At the PBE level, ordered MgS0.8Se0.2 (I4/mmm) shows a hole mass (harmonic mean over directions) of 0.477 m_e.
When BiFeO3 (perovskite, R3c) at ambient pressure is measured, the ordered moment is 3.7 μB (for Fe, neutron diffraction). At the r²SCAN level, T-phase BFO (pressure: 3 GPa) shows a largest spin moment on one atom of 3.918 μB.
At the PET-OMAD-S (machine-learned potential) level, TiTaGe2 (Pmm2) shows a formation energy of -0.37 eV/atom.
At the PBE level, ordered Hf0.25Zr0.75Se2 (P-43m) shows a calculated band gap of 0.50 eV.
According to r²SCAN, CdBi5 (P-62m) (pressure: 6 GPa) (remark: doubtful) has a density of states within about 0.2 eV of the Fermi level of 0.513 states/eV per atom.
At the PBE level, Y2VP2O2 (P-6m2) (pressure: 2.5 GPa) shows a calculated band gap of 0.00 eV.
According to PBE+U, Pb2MnSn2O8 (P21/m) has a largest spin moment on one atom of 4.520 μB.
According to PET-OMAD-S (machine-learned potential), Ga2TeS (R-3m) has a bulk modulus of 60 GPa.
At the PET-OMat-S (machine-learned potential) level, ordered Ga0.75Al0.25N (P-43m) (biaxially strained by +1% in the (110) plane) shows a volume of 11.6 Å³/atom.
At the r²SCAN level, Mg6LuSc (P-6m2) (remark: doubtful: it includes the strain energy of another functional's geometry) shows a formation energy of -0.03 eV/atom.
According to RPBE, YSc2InN4 (P2/m) (shear strain of +4.5% between the [100] and [010] directions) (remark: doubtful: it includes the strain energy of another functional's geometry) has an energy relative to the unstrained cell of 10.74 meV/atom.
At the PET-OMat-S (machine-learned potential) level, Cu3Mg2CdSb4 (P-42m) shows a formation energy of 0.05 eV/atom.
At the HSE06 level, CdHgSSe (P3m1) shows a calculated smallest direct gap of 0.387 eV.
According to r²SCAN, Li2WFe3O8 (Cc) has a magnetic moment of 0.29 μB/atom.
At the MACE-MPA-0 (machine-learned potential) level, HfTi2IrSi4 (Pm) (-3% biaxial strain in the (001) plane) shows an energy relative to the unstrained cell of 14.97 meV/atom and a mean in-plane stress, positive in tension of -5.219 GPa.
In the lab, SiO2 (α-tridymite) shows a formation enthalpy of -909.06 kJ/mol, or -3.1406 eV/atom (298 K). At the WC level, high quartz (silicon dioxide) (remark: doubtful: it includes the strain energy of another functional's geometry) shows a formation energy of -2.76 eV/atom.
According to r2SCAN+rVV10, ordered Hf0.5Ti0.5Se2 (P-3m1) (ε_[11-20] = +3%, uniaxial) (remark: doubtful: the gap is so narrow that the bands may be crossed or inverted) has a calculated band gap of 0.08 eV.
According to rSCAN, Cd2PI (P3m1) (biaxially strained by -2.4% in the (0001) plane) has a calculated smallest direct gap of 0.176 eV.
At the r²SCAN level, bismuth sodium titanate (P4mm) shows a formation energy of -2.68 eV/atom.
At the PBEsol level, Pb2ZrNbO6 (P4/mmm) shows a volume of 13.7 Å³/atom.
At the RPBE level, FeCo2S4 (Fd-3m) shows a lowest optical phonon at the zone centre (negative if imaginary) of 90.71 cm⁻¹.
As measured, GeTe (Fm-3m) has a volume of 26.81 Å³/atom (diffraction). At the PBE level, α-germanium monotelluride shows a volume of 27.9 Å³/atom.
At the GW (G0W0@PBE) level, ZnSiN2 (P3m1) shows a calculated smallest direct gap of 1.552 eV.
According to PBEsol, TaNb2V2N5 (R3m) (pressure: 2 GPa) has a density of states within about 0.2 eV of the Fermi level of 0.637 states/eV per atom.